[DFT-HSE06] chalcopyrite As2MgSi (#122): computed smallest direct gap = 1.815 eV; vs measured: optical gap 1.83 eV (at an unstated temperature)
[DFT-r2SCAN] AsBi3Ca2Sr2Zn2 (#8): electron effective mass = 0.08 electron masses
[MS-PBEl] ZrFeRhGa (F-43m): formation energy = -0.6 eV per atom
[DFT-PBEsol] ordered BeZn0.5Hg0.5S2 (#111): lowest optical phonon at the zone centre (negative if imaginary) = 65.28 cm⁻¹, mean electronic relative permittivity = 6.610, long-wavelength refractive index (mean over directions) = 2.571
[PET-OMat-S (machine-learned potential)] 27R-CSi, +1% uniaxial strain along [0001]: energy relative to the unstrained cell = 1.672 meV/atom, uniaxial stress, positive in tension = 5.095 GPa
[DFT-r2SCAN] BMn2 (#140): lowest optical phonon at the zone centre (negative if imaginary) = 230.3 cm⁻¹
[SOGGA] Mg2P2Sr (#164): formation energy = -0.9 eV per atom
[DFT (LDA)] Al8Cu3Ni (#221): formation energy = -0.3 eV per atom